Simulation summary

Compound, Symmetry, Theory, Result, measured
Rb7Cu5Nb4O4Te12, P42/mcm, hybrid DFT (HSE06), calculated E_g^dir 1.38 eV; calculated band gap including spin-orbit coupling 1.36 eV, -
Ca2ZrO4, "Pbam, no. 55", DFT (r2SCAN), calculated E_g^dir 4.37 eV, -
Na2SiO3, Cmc21, hybrid DFT (HSE06), calculated E_g^dir 5.79 eV, -
SnGe9, P21, hybrid DFT (HSE06), calculated E_g^dir 0.32 eV; calculated band gap including spin-orbit coupling 0.20 eV, "Ge0.9Sn0.1 (alloy, Fd-3m): smallest direct gap 0.53 eV (film, 59 nm, 82 K, photovoltage spectroscopy)"
rhombohedral GeSe, -, hybrid DFT (HSE06), calculated E_g^dir 0.69 eV, "GeSe (Pnma): smallest direct gap 1.15 eV (single crystal, room-temperature absorption)"
B4ON3F, "Pnma, no. 62", hybrid DFT (HSE06), calculated E_g^dir 6.35 eV, -
BiScO3, "R-3, no. 148", DFT (r2SCAN), calculated E_g^dir 3.98 eV, -
Li3AlGeSe5, "Pna21, no. 33", hybrid DFT (HSE06), calculated E_g^dir 3.04 eV; calculated band gap including spin-orbit coupling 2.77 eV, -
chalcopyrite LiGaTe2, "I-42d, no. 122", hybrid DFT (HSE06), calculated E_g^dir 2.57 eV; calculated band gap including spin-orbit coupling 2.22 eV, band gap 2.31 eV (chalcopyrite)
Al7As5Se3, "Pmc21, no. 26", hybrid DFT (HSE06), calculated E_g^dir 2.91 eV, -
CuZnScS3, "R3m, no. 160", hybrid DFT (HSE06), calculated E_g^dir 2.56 eV, -
ZrSi3S8, "P21/c, no. 14", hybrid DFT (HSE06), calculated E_g^dir 1.72 eV; calculated band gap including spin-orbit coupling 1.59 eV, -